DFT results

Within Stillinger-Weber (force field), CdZn4S2Se3 (space group R3m) is found to have a lowest optical phonon frequency at Γ (imaginary shown as negative) of 48.56 cm⁻¹.
Ag substituting for Hg in MgHg3Te4 (space group P-43m) (1 in 12) was studied in LDA (remark: doubtful: it includes the strain energy of another functional's geometry), where its substitution energy equals 0.61 eV.
TiTa2Ru5Al2 (space group P4/mmm) was studied in PBEsol, where its C33 equals 426.8 GPa, its C44 equals 104.2 GPa and its ν (Hill average) equals 0.284.
La at the Y position in CaYPd5Si2 (space group P4/mmm) (1 in 4) was studied in TM (remark: doubtful: it includes the strain energy of another functional's geometry), where its substitution energy equals 0.24 eV.
Ca2PdAu (010) (space group P2_1/m) (4.5 Å film) was studied in r2SCAN+SOC (remark: doubtful: it includes the strain energy of another functional's geometry), where its E_surf equals 0.89 J/m2.
Within r2SCAN, Mn2Fe3Pd (space group C2/m) is found to have a density of states within about 0.2 eV of the Fermi energy of 0.870 states/eV per atom, a spin polarization near E_F of -40.64 % and a maximum spin magnetic moment on a single atom of 3.200 μ_B.
MgLu2TiO6 (010) (space group P2_1/c) (11.1 Å film) was studied in PBEsol, where its theoretical energy band gap equals 3.10 eV.
AgAuS2 (space group C2/m) was studied in HSE06 (remark: doubtful: it includes the strain energy of another functional's geometry), where its enthalpy of formation equals -0.08 eV atom⁻¹.
Cd3HgSe3S (space group Amm2) was studied in r2SCAN, where its mean nearest-neighbour (NN) distance of selenium for a coordination number of 4 equals 2.654 Å.
K2NaInI4 (space group P2/m) was studied in PBEsol, where its VRH shear modulus G equals 6.56 GPa, its isotropic Young's modulus in the Voigt–Reuss–Hill (VRH) scheme equals 17.11 GPa and its ν (Hill average) equals 0.305.
SrCa2PdAl3Ge2 (space group Amm2) was studied in SG4, where its mean atomic volume equals 20.8 Å³/atom.
Within r2SCAN, a neutral N-on-P antisite in GaAl3N3P (space group Amm2) (64-atom cell) is found to have an average outward movement of the atoms coordinating the defect site of -0.279 Å and a displacement d_max of the most displaced host atom of 0.289 Å.
VMoN (100) (space group P4/nmm) (7.2 Å film) was studied in r2SCAN (remark: doubtful), where its density of states within about 0.2 eV of the Fermi energy equals 0.588 states/eV per atom, its spin polarization near E_F equals 16.04 % and its maximum spin magnetic moment on a single atom equals 1.556 μ_B.
A neutral In vacancy (5-fold site) in Sr3In8Sn3 (space group C2/m) (28-atom cell, from the pure elements) was studied in PBEsol, where its ΔE_f equals 0.26 eV.
Within rVV10, a sheet of SnSe (space group P21/m) (4 layers) (remark: doubtful: the cells may differ in a second way, such as a distortion that only some of them made, so their differences needn't come from the stated change) is found to have an E_vac − E_CBM of 3.87 eV. In the lab, SnSe (orthorhombic (GeS-type, Pnma)) shows an electron affinity of 4.03 eV ((100) face, photoemission plus optical absorption).
Within PBEsol, Co at the Fe position in tetragonal iron disilicide (12.5% Co) is found to have an a-axis lattice constant of 2.677 Å, a c-axis lattice parameter of 5.109 Å, an avg. dopant–NN distance (8 neighbors) of 2.357 Å and a per-atom volume change ΔV/V_0 of 0.063 %.